DFT results

With HSE06, we obtain for Ca4YO(BO3)3 (Cm) a calculated min. direct gap of 6.25 eV.
Calculations on Ga5Pu (No. 139) with r2SCAN yield a net magnetic moment μ of 0.00 Bohr magnetons per atom.
With r2SCAN, we obtain for Ce2H2Pb (No. 139) a volumetric mass density of 8.16 g/cm³, an energy relative to the most stable decomposition products of -48 meV per atom, an energy of cohesion of 3.82 eV/atom and a density of states at the Fermi level of 0.23 per eV per atom.
Calculations on LiSrP (P63/mmc) with the RPA on formation and cohesion (on r²SCAN's orbitals) yield a cohesive energy in the random-phase approximation of 3.25 eV/atom and a RPA energy of formation ΔEf of -1.149 eV/atom.
Calculations on Cr2O11P3 (100) (No. 9) with r2SCAN yield a work function Φ of 6.93 eV.
With r²SCAN+rVV10, we obtain for rock-salt SrTe (No. 225) a volumetric mass density of 4.83 g/cm³, an energy relative to the most stable decomposition products of -338 meV per atom and an energy of cohesion of 4.26 eV/atom. Measurements on it find a density of 4.83 g/cm³ (rock-salt) and a cohesive energy of 165 kcal/mol, or 3.58 eV per atom.
With r2SCAN, we obtain for C2O6SrZn (10-14) (No. 148) an ionization energy of 6.21 eV.
Calculations on MgZr(PO4)2·4H2O (No. 2) with r²SCAN+rVV10 yield a net magnetic moment μ of 0.00 Bohr magnetons per atom.
With r²SCAN+DMFT at 600 K with a fixed double counting, we obtain for Fe (No. 225) (double counting: fixed, bands: r2scan, kelvin: 600) a DMFT magnetic-ion character of the band-edge states (lesser of the two edge values, 0 if there is no gap or a broad band defines it) of 0.00 % and a mean persistent Fe moment (DMFT) of 1.48 μB.
With r2SCAN, we obtain for CaO6V2 (No. 12) a formation enthalpy of -2.81 eV/atom. Experimentally, it has a formation enthalpy of -2329 kJ/mol, or -2.682 eV/atom (298 K, Kubaschewski's thermochemical tables).
Calculations on Hf2InNb (No. 225) with r2SCAN yield a calculated electronic band gap of 0.00 eV.
Calculations on AsTeTi (No. 71) with PBEsol+DMFT at 600 K with a fixed double counting, paramagnetic yield a DMFT-calculated electronic gap of the paramagnet of 0.0 eV, an effective mass enhancement from dynamical mean-field theory of 1.11, a γ_DMFT per f.u. of 0.9 mJ/(mol K²), a largest single-axis instantaneous local moment from dynamical mean-field theory of 1.62 μB and a DMFT long-time local moment along one axis in the paramagnetic state, maximum over sites of 0.05 μB.